SiSn (P3m1) was studied in DFT (PBEsol), where its lattice parameter a equals 4.240 angstrom, its lattice parameter c equals 10.36 angstrom, its mass density equals 4.534 g cm⁻³, its avg. NN distance rNN equals 2.512 angstrom and its d_min (non-H atoms only) equals 2.343 angstrom.
Within DFT (PBEsol), Sc₂In₂GaN₅ (R3m) is found to have a lattice parameter a of 3.187 angstrom and a lattice parameter c of 38.71 angstrom.
Within r2SCAN meta-GGA, a Sb atom occupying a Ge lattice site (site 5 of 5) in SiGe₅N₈ (Pm) (1 in every 10 substituted) is found to have a lattice parameter a of 8.055 angstrom, a cell length b of 3.088 angstrom, a lattice parameter c of 8.080 angstrom, an average bond length at the dopant site (4 nearest neighbors) of 2.043 angstrom and a volumetric strain based on volume per atom of 3.839 %.
beta-BiI (C2/m) was studied in PBE+D3(BJ), where its lattice parameter a equals 14.67 angstrom, its cell length b equals 4.360 angstrom and its lattice parameter c equals 10.57 angstrom. Measurements on it find a = 14.353, b = 4.423, c = 10.476 Å (beta, monoclinic base-centred, single crystal, 296 K, single-crystal X-ray diffraction, on the paper's own axes).
P substituting for O (next to 1 Si) in HfSn2SiO8 (Cmmm) (1 in 16) was studied in DFT (PBEsol), where its lattice parameter a equals 6.696 angstrom, its cell length b equals 6.505 angstrom, its lattice parameter c equals 6.338 angstrom, its mean shortest interatomic distance from the doping site equals 2.263 angstrom and its volumetric strain based on volume per atom equals 3.892 %.
Ta substituting for Hf in HfZr2Se6 (P-1) (1 in 4) was studied in PBE+D3(BJ), where its lattice parameter a equals 3.704 angstrom, its cell length b equals 6.056 angstrom, its lattice parameter c equals 9.775 angstrom, its average bond length at the dopant site (6 nearest neighbors) equals 2.604 angstrom and its volumetric strain based on volume per atom equals -1.649 %.
A Bi atom occupying a Sn lattice site in SnSi₄C₅ (P3m1) (1 in every 4 substituted) was studied in DFT (PBE), where its lattice parameter a equals 3.198 angstrom, its lattice parameter c equals 13.32 angstrom, its average bond length at the dopant site (4 nearest neighbors) equals 2.249 angstrom and its volumetric strain based on volume per atom equals 1.269 %.
Within PBE+D3(BJ), TiSSe (P3m1) is found to have a lattice parameter a of 3.419 angstrom and a lattice parameter c of 17.16 angstrom.
Y substituting for Hf (site 3 of 3) in Hf2TaNbC4 (C2/m) (25% Y) was studied in r2SCAN meta-GGA, where its lattice parameter a equals 21.42 angstrom, its cell length b equals 3.234 angstrom, its lattice parameter c equals 5.616 angstrom, its average bond length at the dopant site (6 nearest neighbors) equals 2.415 angstrom and its volumetric strain based on volume per atom equals 2.894 %.
Within DFT (PBE), a Cd atom occupying an In lattice site (next to 1 As and 3 P) in In₃Al₂P₂As₃ (Cm) (1 in every 9 substituted) is found to have a lattice parameter a of 7.190 angstrom, a cell length b of 4.157 angstrom, a lattice parameter c of 17.36 angstrom, an average bond length at the dopant site (4 nearest neighbors) of 2.573 angstrom and a volumetric strain based on volume per atom of -0.231 %.
Within DFT (PBEsol), Ti substituting for Hf in HfNbN2 (P3m1) (1 in 9) is found to have a lattice parameter a of 3.015 angstrom, a lattice parameter c of 5.476 angstrom, an average bond length at the dopant site (6 nearest neighbors) of 2.213 angstrom and a volumetric strain based on volume per atom of -0.955 %.
A 2D sheet of HfZrN₂Cl₂ was studied in DFT (PBEsol), where its lattice parameter a equals 3.570 angstrom and its thickness t measured between outermost atomic centres equals 6.169 angstrom.
A N atom occupying a S lattice site (next to 3 Ta) in TaMoS₂Se₂ (P3m1) (1 in every 8 substituted) was studied in PBE+D3(BJ), where its lattice parameter a equals 3.273 angstrom, its lattice parameter c equals 12.39 angstrom, its average bond length at the dopant site (3 nearest neighbors) equals 2.013 angstrom and its volumetric strain based on volume per atom equals -0.790 %.
Within r2SCAN meta-GGA, a F atom occupying a B lattice site (site 2 of 2) in ThCr₂B₆ (Immm) (with 5.56% fluorine) is found to have a lattice parameter a of 3.107 angstrom, a cell length b of 6.658 angstrom, a lattice parameter c of 8.443 angstrom, an average bond length at the dopant site (3 nearest neighbors) of 2.097 angstrom and a volumetric strain based on volume per atom of 2.845 %.
Zn substituting for Ga (4-fold site) in inverse spinel MgGa2O4 (Imma) (1 in 16) was studied in r2SCAN meta-GGA, where its lattice parameter a equals 5.811 angstrom, its cell length b equals 5.914 angstrom, its lattice parameter c equals 8.269 angstrom, its average bond length at the dopant site (4 nearest neighbors) equals 1.954 angstrom and its volumetric strain based on volume per atom equals 0.539 %.
Within DFT (PBEsol), a Hg atom occupying an Al lattice site (site 4 of 5) in TiMoAl₁₀ (P312) (1 in every 30 substituted) is found to have a lattice parameter a of 4.963 angstrom, a lattice parameter c of 8.888 angstrom, an average bond length at the dopant site (12 nearest neighbors) of 2.866 angstrom and a volumetric strain based on volume per atom of 1.333 %.